Benchmark for gibbsite Al(OH)3 (P21/c)

Cohesive energy. Calculations give 4.41 eV/atom with the RPA on formation and cohesion (on r2SCAN's orbitals) and 4.67 eV/atom with r2SCAN+rVV10. Experiment gives 716.42 kcal/mol, or 4.4381 eV per atom (enthalpy of atomisation at 298.15 K).

Density. Calculations give 2.51 g/cm³ with r2SCAN+rVV10 and 2.406 g/cm³ with derived from the RPA on the volume (on r2SCAN's orbitals). Experiment gives 2.441 g/cm³ (gibbsite, at STP).

Formation energy. Calculations give -1.9 eV/atom with the RPA on formation and cohesion (on r2SCAN's orbitals) and -1.915 eV/atom with r2SCAN+rVV10. In the lab it is -613.7 kcal/mol for Al2O3(H2O)3, or -1.901 eV/atom (formation enthalpy, gibbsite, 298 K).

Volume. Calculations give 7.69 Å³/atom with the RPA on the volume (on r2SCAN's orbitals) and 7.38 Å³/atom with r2SCAN+rVV10. In the lab it is 7.54 Å³/atom (diffraction) and 7.64 Å³/atom (diffraction).

Highest zone-center phonon (calculated without LO-TO splitting). Calculations give 3743 cm⁻¹ with r2SCAN+rVV10. In the lab it is 3620 cm⁻¹ (gibbsite, powder, infrared spectroscopy).